| formula | symmetry | system | theory | remark | result | experiment |
|---|---|---|---|---|---|---|
| AgCuHgSnTe4 | I-4 | +3% uniaxial strain along [100], other dimensions held | PBEsol0 | doubtful: the run may have ended in a false, metastable or unconverged electronic or spin state | calculated smallest direct gap 0.265 eV | - |
| AsS2 | C2/m | - | r²SCAN+D3(BJ) | - | cell volume per atom 21.4 A^3/atom | - |
| CaTiP2O8 | C2/m | - | r²SCAN | - | cell volume per atom 12.2 A^3/atom | - |
| PdGe | F-43m | - | GGA-PBEsol | - | cell volume per atom 21.3 A^3/atom | PdGe (Pnma): volume = 15.75 Å³/atom (diffraction) |
| Ni2AuZn | I4/mmm | -1.5% (001) biaxial strain | r²SCAN | doubtful: the average over energy may be far from the value at the Fermi level itself, and can even change the other way | DOS within ~0.2 eV of EF 0.835 states/eV per atom | - |
| Zr2PbC MAX phase | - | - | GGA-PBEsol | - | cell volume per atom 18.2 A^3/atom | - |
| ZnN6 | C2 | -1% (001) biaxial strain | PET-MAD-S 1.6+D3(BJ) (machine-learned potential) | - | cell volume per atom 13.7 A^3/atom | - |
| C2Cl4N3P | Cmcm | +1.5% (010) biaxial strain | r²SCAN+D4 | - | total energy per atom referenced to zero strain 0.465 meV per atom; mean in-plane stress σ∥ (positive = tensile) 0.228 GPa | - |
| Nb3WPt8 | Immm | - | GGA-PBEsol | - | ΔHf -0.57 eV per atom | - |
| V3Se2Te4 | P3m1 | FM spin arrangement | HSE06+D3(BJ) | - | DOS within ~0.2 eV of EF 0.110 states/eV per atom; spin polarisation near the Fermi level 20.44 %; largest single-site spin moment (m_max) 1.477 μB | - |
| RuCu2O2F4 | C2/m | - | SOGGA11-X | - | threshold energy for strong absorption (10 per micrometer) 3.143 eV; optical reflectance for 589 nm light 22.35 %; refractive index at a wavelength of 589 nm 2.793; k at 589 nm 0.000; refractive index at a wavelength of 193 nm 1.649; k at 193 nm 0.620 | - |
| In2ZrSe3 | P21/m | +2.4% biaxial strain in the (010) plane | HSE | - | calculated smallest direct gap 0.560 eV | - |